At the PET-OMAD-S (machine-learned potential) level, monoclinic InGaSeS in #6 (SL with (m, n) = (1, 1)) shows a modulus of rigidity (Hill average) of 20.21 GPa, a VRH-averaged elastic modulus E of 49.56 GPa, a highest zone-center phonon frequency of the computed cell of 331.0 cm^-1, a VRH Poisson's ratio of 0.226, a polycrystalline longitudinal sound velocity of 3.244 km s⁻¹ and a transverse acoustic velocity vT in polycrystalline form of 1.929 km s⁻¹.

According to PBEsol, NiWNb2Mo4 in P4/mmm (1 + 1 superlattice) has a DOS within ~0.4 eV of EF of 0.998 states/eV per atom.

According to PBEsol, trigonal GaInNAs in #156 has a volume of 19 A^3/atom.

According to HSE06@PBE, a 2D form of In2SeS (bilayer, 0° twist, S at the hollow site) (remark: doubtful) has an electron affinity of 4.3 eV.

At the PBE+D3(BJ) level, a 2D form of WS2 (tungsten sulfide) (two monolayers stacked with a 180° twist, sulfur over hollow sites) shows a VBM depth below vacuum of 5.3 eV.

According to PET-OMat-S (machine-learned potential), orthorhombic TiVGe2 (titanium vanadium germanide) in #71 has a modulus of rigidity (Hill average) of 40.24 GPa, a VRH-averaged elastic modulus E of 109.3 GPa, a highest zone-center phonon frequency of the computed cell of 307.1 cm^-1, a VRH Poisson's ratio of 0.358, a polycrystalline longitudinal sound velocity of 5.255 km s⁻¹ and a transverse acoustic velocity vT in polycrystalline form of 2.471 km s⁻¹.

According to PBEsol, V2GaN in P63/mmc has a DOS within ~0.4 eV of EF of 0.752 states/eV per atom.

At the PBE level, tetragonal Mn6AgZnCN in #99 (SL with (m, n) = (1, 1)) shows a DOS within ~0.4 eV of EF of 0.824 states/eV per atom, a DOS spin polarization near EF of -11.60 % and a maximum spin magnetic moment on a single atom of 3.029 μ_B.

At the rVV10 level, a 2D form of PbGeSe2Te (bilayer, parallel stacking, Se over Te) shows an a-axis lattice constant of 4.002 Å, a mean NN distance of 2.832 Å, a thickness between the outermost atoms of 17.69 Å and a vertical separation of the two layer centers of 9.990 Å.

At the PET-OMat-S (machine-learned potential) level, orthorhombic PdPtGeSi in #31 (SL with (m, n) = (2, 2)) shows a volume of 16 A^3/atom.

According to PBEsol, tetragonal intermetallic Y2PtAuZn2 in #99 (SL with (m, n) = (2, 2)) has a formation energy of -0.6 eV per atom.

According to PBE, monoclinic Al3Ga3As2Sb4 in #7 (SL with (m, n) = (2, 2)) has a theoretical density of 4.579 g/cc, a mean NN distance of 2.586 Å, an a-axis lattice constant of 10.50 Å, a unit-cell parameter b of 8.653 Å, a lattice constant c of 7.402 Å and a conventional unit-cell parameter β of 90.37 °.

According to LDA, a 2D form of TaS2 (tantalum sulfide) (parallel-stacked bilayer, S on top of S) has a DOS within ~0.2 eV of EF of 0.495 states/eV per atom and a bilayer E_bind per unit area of 0.148 J m-2.

At the revPBE+D3(BJ) level, a 2D form of GaSe (gallium selenide) shows a VBM depth below vacuum of 5.8 eV.

At the PBE level, tetragonal Ba2TaSnO6 (barium tantalum tin oxide) in #123 (SL with (m, n) = (2, 2)) shows a calculated E_gap of 0.0 eV.

According to PBEsol, rhombohedral ZnCdC2O6 in #155 (SL with (m, n) = (2, 2)) has an average electron effective mass of 0.71 m_0.

According to PBE, trigonal CrFeN2 (chromium iron nitride) in #156 has an a-axis lattice constant of 3.022 Å, a lattice constant c of 5.085 Å, a theoretical density of 5.608 g/cc, a mean NN distance of 1.858 Å and a N–neighbour distance averaged over the 4 closest atoms of 1.871 Å.

According to PBE, face-centered cubic Li has a DOS within ~0.4 eV of EF of 0.476 states/eV per atom, a directionally averaged bare plasma frequency of 6.712 eV and a direction-averaged resistivity scaling figure of merit (ρ0λ) of 9.290 10⁻¹⁶ Ω m². When Li (Im-3m) is measured, the plasma energy is 6.4 eV (Drude fit to optical data).

At the rVV10 level, trigonal Nb2Ta2S3Te3Se2 in #156 shows a volume of 24 A^3/atom.

According to PET-OMat-S (machine-learned potential), tetragonal intermetallic CoPt in #123 (SL with (m, n) = (3, 3)) has a volume of 13 A^3/atom.

According to PBEsol, tetragonal Y3SiGeF in #115 (SL with (m, n) = (2, 2)) has a volume of 23 A^3/atom.

At the r2SCAN level, monoclinic ZrNbN2 (zirconium niobium nitride) in #12 shows a Nb–neighbour distance averaged over the 6 closest atoms of 2.230 Å.

According to vdW-DF2, a sheet of ScSbSeTe2 (two layers, turned 180°, Te over Sc) (remark: doubtful: the smearing may have much effect on the result) has a VBM depth below vacuum of 5.9 eV.

According to PBEsol, triclinic GaBiSb2Se6 in #1 (SL with (m, n) = (1, 1)) (remark: doubtful: it includes the strain energy of another functional's geometry) has a formation energy of -0.2 eV per atom.